Simulation summary

Cs4ClI3 (space group Cmmm) by r2SCAN+rVV10 => computed maximum bandgap in the neighbourhood of the Fermi energy 4.348 eV, computed energy gap between occupied and unoccupied states 4.348 eV
chalcopyrite CdGeAs2 (space group I-42d), Cr substituting for Ge, 25% Cr by HSE06 => computed maximum bandgap in the neighbourhood of the Fermi energy 0.260 eV, computed energy gap between occupied and unoccupied states 0.260 eV, M_tot per cell 2 μB, largest local magnetic moment (spin contribution) 2.970 μB [experiment: undoped CdGeAs2 (I-42d): band gap = 0.57 eV]
ordered Mg2Sn1.5Ge1.5O8 (space group P3m1, #156), neutral vacant O site (next to 3 Ge and 1 Mg), simulation box of 26 atoms by evGW0@r2SCAN => computed maximum bandgap in the neighbourhood of the Fermi energy 4.338 eV, computed energy gap between occupied and unoccupied states 4.338 eV
Cl2La2Pb (space group P-3m1, #164), neutral Cl interstitial, simulation box of 30 atoms by vdW-DF2 (remark: doubtful) => computed maximum bandgap in the neighbourhood of the Fermi energy 0.496 eV
Cd5HgSe3Te3 (space group P3m1), S substituting for Se (site 1 of 3), 1 in 9 by TPSSh => computed maximum bandgap in the neighbourhood of the Fermi energy 0.587 eV, computed energy gap between occupied and unoccupied states 0.587 eV
Ca3N3V (space group Cmcm, #63), substitutional Sn on the vanadium site, 1-in-4 replacement by HSE06 (remark: doubtful) => computed maximum bandgap in the neighbourhood of the Fermi energy 0.819 eV
bixbyite yttrium oxide, substitutional Sn on the Y site (site 1 of 2), 1-in-16 replacement by HSE03 => computed maximum bandgap in the neighbourhood of the Fermi energy 3.218 eV, computed energy gap between occupied and unoccupied states 0.559 eV, M_tot per cell 1 μB, largest local magnetic moment (spin contribution) 0.248 μB [experiment: undoped Y2O3 (cubic, Ia-3): band gap = 5.6 eV]
AuCsPRb (space group P21/m, #11), neutral vacant P site, simulation box of 32 atoms by DD-r2SCANH => computed maximum bandgap in the neighbourhood of the Fermi energy 0.852 eV, M_tot per cell 1 μB, largest local magnetic moment (spin contribution) 0.033 μB
CaC2N2S2 (space group P-1), In substituting for Ca, 1 in 6 by HSE06 => computed maximum bandgap in the neighbourhood of the Fermi energy 2.340 eV, computed energy gap between occupied and unoccupied states 0.718 eV, M_tot per cell 1 μB, largest local magnetic moment (spin contribution) 0.341 μB
Cd3Mg3S2Se4 (space group Cm, #8) by HSE12 => computed maximum bandgap in the neighbourhood of the Fermi energy 3.038 eV, computed energy gap between occupied and unoccupied states 3.038 eV
CrMg3N4 (space group Pmn21, #31), substitutional O on the N site (site 2 of 3), 1-in-16 replacement by r2SCAN (remark: doubtful) => computed maximum bandgap in the neighbourhood of the Fermi energy 1.267 eV
CsNaSe (space group P4/nmm, #129), neutral vacant Na site, simulation box of 24 atoms by HSE06 => computed maximum bandgap in the neighbourhood of the Fermi energy 2.792 eV, computed energy gap between occupied and unoccupied states 0.000 eV, M_tot per cell 1 μB, largest local magnetic moment (spin contribution) 0.139 μB
orthorhombic AgCNS, substitutional Te on the Ag site, 1-in-8 replacement by DD-r2SCANH => computed maximum bandgap in the neighbourhood of the Fermi energy 2.181 eV, computed energy gap between occupied and unoccupied states 1.841 eV, M_tot per cell 1 μB, largest local magnetic moment (spin contribution) 0.171 μB [experiment: AgCNS (C2/c): band gap = 3.4 eV (powder, nanostructure, diffuse reflectance)]
AlGa4InN6 (space group R3, #146), neutral In antisite on the Ga site (site 1 of 2), simulation box of 24 atoms by HSEsol => computed maximum bandgap in the neighbourhood of the Fermi energy 2.827 eV, computed energy gap between occupied and unoccupied states 2.827 eV
Ca3Li4N6Si2 (space group C2/m, #12) by HSE06 => computed maximum bandgap in the neighbourhood of the Fermi energy 3.536 eV, computed energy gap between occupied and unoccupied states 3.536 eV
barium manganese niobate (Ba3MnNb2O9) (space group P-3m1, #164), neutral vacant O site (next to 1 Mn and 1 Nb), simulation box of 30 atoms by HSE06 (remark: doubtful) => computed maximum bandgap in the neighbourhood of the Fermi energy 0.738 eV
ordered Cd2Ge0.5Si0.5O4 (space group P2/m, #10) by HSE06 => computed maximum bandgap in the neighbourhood of the Fermi energy 2.406 eV, computed energy gap between occupied and unoccupied states 2.406 eV
B2KO6Sb (space group R-3, #148), substitutional P on the Sb site, 1-in-4 replacement by HISS => computed maximum bandgap in the neighbourhood of the Fermi energy 6.870 eV, computed energy gap between occupied and unoccupied states 6.870 eV
indium(III) chloride (InCl3), substitutional Ti on the In site in a sheet, 1-in-8 replacement by HSE03 (remark: doubtful) => computed maximum bandgap in the neighbourhood of the Fermi energy 2.475 eV
ordered AuBr0.5I0.5 (space group Cmme, #67) by HSE06+D3(BJ) => computed maximum bandgap in the neighbourhood of the Fermi energy 2.532 eV, computed energy gap between occupied and unoccupied states 2.532 eV
Sr8AuAs5 (space group I-4), neutral Au-on-As antisite (site 1 of 2), 28-atom cell by r2SCAN+rVV10 => computed maximum bandgap in the neighbourhood of the Fermi energy 0.835 eV, computed energy gap between occupied and unoccupied states 0.000 eV
Cd3Zn2S5 (space group Imm2) by TASK => computed maximum bandgap in the neighbourhood of the Fermi energy 2.910 eV, computed energy gap between occupied and unoccupied states 2.910 eV
Co2MoSi3 (space group R3m, #160) by sX-LDA => computed maximum bandgap in the neighbourhood of the Fermi energy 0.397 eV, computed energy gap between occupied and unoccupied states 0.397 eV
CuFeBr2I2 (space group P1), Te substituting for I (site 1 of 2), 1 in 8 by B3LYP => computed maximum bandgap in the neighbourhood of the Fermi energy 1.677 eV, computed energy gap between occupied and unoccupied states 1.677 eV, M_tot per cell 1 μB, largest local magnetic moment (spin contribution) 3.820 μB